DFT results

Crystal; Space group; Theory; Bulk elastic modulus [GPa]; lab value
monoclinic TlGaSe₂; -; r2SCAN; 25; -
VCoRhSn; F-43m; r2SCAN; 186; -
larnite (Ca₂SiO₄); -; r2SCAN; 109; bulk modulus = 103 GPa (powder)
tetragonal Fe₅GaAl₄; No. 123; r2SCAN; 141; -
monoclinic Hf₃Ti₂Co₂Pd₁₃; No. 12; r2SCAN; 185; -
cubic SrPb₃Se₄; No. 221; r²SCAN+rVV10; 53; -
SrSn2Sb2As4; P-3m1; PBEsol; 50; -
tetragonal BaSr₃Ti₂Tc₂O₁₂; No. 123; r2SCAN; 188; -
ScTi7Fe8; Pm-3m; r2SCAN; 195; -
tetragonal AlPO₄; No. 118; r²SCAN+rVV10; 21; AlPO4 (berlinite, P3121): bulk modulus = 29.3 GPa (298 K, adiabatic, constant electric field)
orthorhombic CrRuP; No. 62; r2SCAN; 189; -
Ca15CrMn2Bi6N6; P4/mmm; r²SCAN+rVV10; 64; -
tetragonal V₂CoH₆; No. 139; r2SCAN; 125; -
ZnFe2S4; Ama2; r2SCAN; 41; -
orthorhombic ThFe₂AlC; No. 63; r2SCAN; 129; -
tetragonal LuMn₄C₄; No. 87; r2SCAN; 160; -